DFT results

We ran PET-OMAD-S (machine-learned potential) on PbGeO4 (P-421m) and found that its V/N is 12 Å3/atom.

We ran PBEsol on BaSrCa₂Cu (P4/mmm) and found that its V/N is 40 Å3/atom.

We ran MACE-MPA-0 (machine-learned potential) on ZnInGaTeS₃ (P1) and found that its V/N is 26 Å3/atom.

When BaRuTe (P6̄m2) is calculated with PBEsol, the V/N is 28 Å3/atom.

When Y₂In₃Ga₃Sb₈ (P3m1) is calculated with r2SCAN, the V/N is 34 Å3/atom.

We ran N12 on Cd₂Sn₂S₃Se (Cm) and found that its V/N is 25 Å3/atom.

When chalcopyrite copper gallium sulfide is calculated with rev-vdW-DF2, the V/N is 19 Å3/atom. Measurements on CuGaS2 (I-42d) find a volume of 18.75 Å³/atom (diffraction).

When WTeSe₄ (P2/m) is calculated with vdW-DF3-opt2, the V/N is 25 Å3/atom.

When Mo₂Al (I4/mmm) is calculated with EAM (force field) (remark: doubtful: it relaxed to a cell whose proportions differ from the given one's by over 8%), the V/N is 16 Å3/atom.

When ScInN₂ (R3̄m) is calculated with PET-OMAD-S (machine-learned potential), the V/N is 12 Å3/atom.

When Mg₄HgS₂Se₃ (R3m) is calculated with r2SCAN, the V/N is 25 Å3/atom.

We ran WC on YHOSe (P2₁/m) and found that its V/N is 16 Å3/atom.

When TaW₄Ru (P3̄m1) is calculated with HSE06, the V/N is 16 Å3/atom.

When copper(I) tetracyanoborate (P4̄3m) is calculated with HSE06, the V/N is 16 Å3/atom.

We ran r2SCAN on Ge₅S₂Te₃ (Cm) and found that its V/N is 26 Å3/atom.

We ran r²SCAN+D3(BJ) on bromellite (beryllium oxide) (+2% (101̄0) biaxial strain) and found that its V/N is 7 Å3/atom. Measurements on unstrained BeO (P63mc) find a volume of 6.90 Å³/atom (diffraction).

We ran PBEsol on Ga₄NP₂As (I4̄2m) and found that its V/N is 18 Å3/atom.

When In₄PAs₂Sb (P4̄m2) is calculated with WC, the V/N is 29 Å3/atom.

We ran revTPSS on CaF2-type nickel disilicide and found that its V/N is 13 Å3/atom. Experiment gives NiSi2 (Fm-3m) a volume of 13.17 Å³/atom (diffraction).

When BaMgPH (P6₃mc) is calculated with r2SCAN, the V/N is 23 Å3/atom.

When TaRh₂Zn (P4/mmm) is calculated with r²SCAN+SOC, the V/N is 15 Å3/atom.

We ran PET-OMAD-S (machine-learned potential) on antiperovskite Sc₃AlC (Pm3̄m) and found that its V/N is 18 Å3/atom.

We ran MACE-MPA-0 (machine-learned potential) on YLiO₂ (P6₃/mmc) and found that its V/N is 16 Å3/atom. In experiments on YLiO2 (P21/c), the volume is 12.87 Å³/atom (diffraction).

We ran TM on costibite (cobalt antimony sulfide) and found that its V/N is 17 Å3/atom. In experiments on it, the volume is 17.15 Å³/atom (diffraction).